C5H8O7P2S2 (C2/c): theory against experiment

Volume
- experiment: 10.60 Å³/atom (100 K, diffraction)
- calculated, r2SCAN+rVV10: 10.37 Å³/atom